Calculated properties

vdW-DF-C09 predicts that SSeZr (P3m1, #156) has a volume per atom of 23.2 Å3/atom.
DFT (PBE) predicts that the N_O defect in GaO3Sc (R3c, #161) (16.7% N substitution) has a total magnetic moment per cell of 1 Bohr magnetons and a largest local spin magnetic moment μ_spin of 0.527 Bohr magnetons.
DFT (PBEsol) gives the neutral Ir_i defect in Ir (relative to the pure elements, supercell of 27 atoms) an E_f of 11.82 eV.
Stillinger-Weber (force field) predicts that CdS2Zn (P3m1, #156) has a volume per atom of 22.2 Å3/atom.
When FeLiP (P4/nmm) is measured, a = 3.694, c = 6.045 Å (tetragonal Cu2Sb type, powder X-ray diffraction). DFT (PBEsol) predicts that FeLiP (P4/nmm, #129) has a cell length a of 3.647 angstrom and a lattice parameter c of 5.827 angstrom.
DFT (r2SCAN) predicts that the Ta_Zr defect (site 1 of 2) in CHf2N4Zr3 (R-3m, #166) (11.1% Ta substitution) has a cell length a of 3.231 angstrom, a lattice parameter c of 39.56 angstrom, an average of the 6 shortest interatomic distances from the doping site of 2.254 angstrom and a lattice volume change on a per-atom basis of -0.927 %.
In experiments on SZn (F-43m), the volume is 19.78 Å³/atom (diffraction). PBE+D3 gives zincblende SZn (F-43m, #216) a volume per atom of 19.4 Å3/atom.
DFT (PBEsol) gives a slab cut parallel to the (11-20) plane of AlGaN2 (around 8 angstroms thick, outermost gallium swapped out for boron) a calculated energy gap of 2.11 eV.